Calculated properties

ordered Sc<sub>0.8</sub>Ga<sub>0.2</sub>N (C2/m) by DFT (PBEsol) => a 5.442 Å, b-axis length 3.143 Å, lattice parameter c 12.80 Å, density 4.899 g/cm3, ⟨d<sub>NN</sub>⟩ 2.206 Å, mean Ga–neighbor distance (6 nearest neighbors) 2.163 Å
TiWN<sub>2</sub> (P-6m2), Mn atom occupying a W lattice site (Mn<sub>W</sub>), site fraction 1/9 by DFT (PBEsol) => a 2.838 Å, lattice parameter c 5.533 Å, mean distance between the dopant and its 6 nearest neighbours 2.174 Å, volumetric strain based on volume per atom -0.901 %
ordered Mg<sub>0.4</sub>Zn<sub>0.6</sub>O (Cm), Ga atom occupying a Zn lattice site (Ga<sub>Zn</sub>) (site 2 of 3), site fraction 1/9 by DFT (PBE) => a 10.84 Å, b-axis length 3.288 Å, lattice parameter c 8.015 Å, mean distance between the dopant and its 4 nearest neighbours 1.913 Å, volumetric strain based on volume per atom 0.885 %
Hf3ZrO8 (Amm2) by DFT (PBE) => a 3.598 Å, b-axis length 7.193 Å, lattice parameter c 10.48 Å
Sn<sub>3</sub>CdSeTe<sub>3</sub> (Pmmm) by DFT (PBEsol) => a 4.343 Å, b-axis length 6.150 Å, lattice parameter c 8.587 Å, density 6.736 g/cm3, ⟨d<sub>NN</sub>⟩ 3.011 Å, mean Sn–neighbor distance (6 nearest neighbors) 3.077 Å
L12 PdCu3 (Pm-3m), Pt substituting for Pd, 1 in 8 by DFT (PBE) => a 3.729 Å, mean distance between the dopant and its 12 nearest neighbours 2.637 Å, volumetric strain based on volume per atom 0.069 %
zinc blende Sn<sub>0.5</sub>Ge<sub>0.5</sub>, In atom occupying a Sn lattice site (In<sub>Sn</sub>), site fraction 1/16 by DFT (PBE) => a 6.203 Å, mean distance between the dopant and its 4 nearest neighbours 2.661 Å, volumetric strain based on volume per atom -0.139 %
Hf2Si2PI (P4mm) by DFT (PBEsol) => a 3.558 Å, lattice parameter c 8.885 Å, density 8.430 g/cm3, ⟨d<sub>NN</sub>⟩ 2.659 Å, mean I–neighbor distance (13 nearest neighbors) 3.308 Å
Ba<sub>3</sub>Si<sub>6</sub>N<sub>2</sub>O<sub>12</sub> (P-3) by DFT (r2SCAN) => a 7.520 Å, lattice parameter c 6.488 Å, density 4.184 g/cm3, ⟨d<sub>NN</sub>⟩ 1.774 Å, mean Ba–neighbor distance (6 nearest neighbors) 2.822 Å; vs measured: a = 7.505, c = 6.47 Å
YF<sub>3</sub> (Pm-3m) by DFT (PBEsol) => a 4.331 Å, density 2.983 g/cm3, ⟨d<sub>NN</sub>⟩ 2.165 Å, mean Y–neighbor distance (6 nearest neighbors) 2.165 Å; vs measured: YF3 (Pnma): density 5.069 g/cm³
BiCuSeO (P4/nmm) by DFT (PBE) => a 3.955 Å, lattice parameter c 9.104 Å, density 8.572 g/cm3, ⟨d<sub>NN</sub>⟩ 2.439 Å, minimum interatomic distance 2.351 Å; vs measured: a = 3.922, c = 8.916 Å (ZrCuSiAs-type tetragonal, ceramic, 300 K, XRD Rietveld refinement), density 8.9 g/cm³ (298 K, theoretical density from unit cell)
SnGe<sub>2</sub>SeTe<sub>2</sub> (P3m1) by DFT (PBEsol) => a 4.170 Å, lattice parameter c 10.43 Å